DFT results

crystal & symmetry & case & functional & volume [Å³/atom] & experimental value \\
\hline
Y2Se2Te & P-3m1 & - & r²SCAN & 29.0 & - \\
tetragonal intermetallic Ti₂TaSn & P4/mmm & - & GGA-PBEsol & 17.6 & - \\
monoclinic Ba₂CdB₂O₆ & C2/m & - & MACE-MPA-0 (machine-learned potential) & 14.4 & - \\
rhombohedral sodium dysprosium sulfide NaDyS₂ & R3̄m & - & r²SCAN & 22.6 & - \\
Y2Ir2In & Immm & +1.5% biaxial strain in the (100) plane & MS-PBEl & 21.8 & - \\
orthorhombic intermetallic Ta₂Au & Fmmm & - & PET-OMat-S (machine-learned potential) & 17.9 & - \\
trigonal yttrium scandium aluminum nitride YScAlN₃ & P3m1 & ε_[11̄00] = +0.8%, uniaxial & r²SCAN & 11.5 & - \\
PdNiSn4 & P4/mmm & - & HSE & 21.3 & - \\
ZnNiH3 & Pm-3m & - & r²SCAN & 7.1 & - \\
Ru2Rh3Al5 & P4/mmm & - & r²SCAN & 13.2 & - \\
hexagonal lithium niobium oxide LiNbO₂ & P6₃/mmc & ε_biax = +2% in the (101̄0) plane & r2SCAN+D3(BJ)-ATM & 9.7 & unstrained LiNbO2 (P63/mmc): volume 9.66 Å³/atom (diffraction) \\
tetragonal NaLiAg₂HfS₄ & P4̄2m & ε_biax = -2% in the (001) plane & PET-OMat-S (machine-learned potential) & 24.5 & - \\